- MgSiN2 (P3m1): GGA-PBE (remark: without LO-TO splitting) ω_max(Γ) 1024 1/cm; vs experimental value: MgSiN2 (wurtzite-derived orthorhombic, Pna21): highest zone-centre phonon 1026 cm⁻¹ (powder, Raman)
- cubic TiFe (Pm-3m, no. 221): GGA-PBEsol (remark: without LO-TO splitting) ω_max(Γ) 253 1/cm
- monoclinic ZrSSe (C2/m, no. 12), -0.75% uniaxial strain along [010]: PBE+D3(BJ) (remark: without LO-TO splitting) ω_max(Γ) 313 1/cm
- rutile TiO2 (P42/mnm), -0.5% biaxial strain in the (001) plane: AM05 (remark: without LO-TO splitting) ω_max(Γ) 798 1/cm; vs experimental value: unstrained TiO2 (rutile, P42/mnm): highest zone-centre phonon 826 cm⁻¹ (Raman-active B2g mode)
- rhombohedral GaAsP2S6 (R3, no. 146): rVV10 (remark: without LO-TO splitting) ω_max(Γ) 510 1/cm
- orthorhombic TiMnO4 (Pmn21, no. 31): CHGNet 0.3.0 (machine-learned potential) (remark: not the ground state; without LO-TO splitting) ω_max(Γ) 641 1/cm
- CdS (P63mc), on the lattice of CdSe: PET-OMat-S (machine-learned potential) (remark: without LO-TO splitting) ω_max(Γ) 232 1/cm; vs experimental value: CdS (F-43m): highest zone-centre phonon 246 cm⁻¹ (film, 4.1 nm, 100 K, in situ resonant Raman)
- trigonal ordered In0.5Ga0.5N (P3m1, no. 156): GGA-PBEsol (remark: without LO-TO splitting) ω_max(Γ) 646 1/cm
- SrAg2Si2 (I4/mmm), +3% biaxial strain in the (001) plane: r2SCAN meta-GGA (remark: without LO-TO splitting) ω_max(Γ) 400 1/cm
- GaSb (P4/mmm), on the lattice of AlSb: MACE-MPA-0 (machine-learned potential) (remark: without LO-TO splitting) ω_max(Γ) 107 1/cm; vs experimental value: unstrained GaSb (zinc blende, F-43m): highest zone-centre phonon 225.6 cm⁻¹ (Raman scattering)
- hexagonal LaRu3As2 (P6/mmm, no. 191): MACE-MPA-0 (machine-learned potential) (remark: without LO-TO splitting) ω_max(Γ) 259 1/cm
- tetragonal Li4NH (lithium nitride hydride) (I41/a, no. 88): r2SCAN meta-GGA (remark: without LO-TO splitting) ω_max(Γ) 904 1/cm; vs experimental value: highest zone-centre phonon 775 cm⁻¹ (powder, Raman spectroscopy)